Simulation summary

Compound & Symmetry & System & Method & Computed E_g [eV] & observed \\
\hline
ThCoGa₄ & Cmcm, #63 & - & r²SCAN & 0.00 & band gap 0 eV (metallic, no gap) \\
InGa₃P₂Sb₂ & Fmm2, #42 & - & vdW-DF2 & 0.00 & - \\
zinc-blende cadmium(II) sulfide & - & - & GGA-PBE & 1.14 & band gap 2.42 eV (sphalerite, 298 K) \\
AuAg & - & thin (112̄0)-oriented layer, ~7 Å thick & rSCAN & 0.00 & - \\
PbCl2-type ThS2 & Pnma & (001) surface, 17.1 Å film & HSE03 & 1.94 & - \\
Ge₂Si & I4̄m2, #119 & (100) face, 6.0 Å film with H-terminated surfaces & GGA-PBE & 1.49 & - \\
HfNiGe2 & Pmn21 & (100) surface, 5.8 Å film & GGA-PBEsol & 0.00 & - \\
ordered PbS₀.₅Se₀.₅ & R3̄m, #166 & (112̄0) face, 8.6 Å slab & HSE & 1.91 & bulk PbS0.5Se0.5 (alloy, Fm-3m): band gap 0.33 eV (300 K) \\
GST-124 (GeSb₂Te₄) & R3m, #160 & - & HSE & 0.37 & - \\
distorted antiperovskite Ca₃NAs & - & - & HSE06@PBE & 1.93 & - \\
manganese disulphide (MnS₂) & Pa3̄, #205 & (001) face, 10.9 Å slab & WC & 0.00 & - \\
InAlO₃ & C2/m, #12 & (001) face, 11.7 Å slab & GGA-PBE & 0.92 & - \\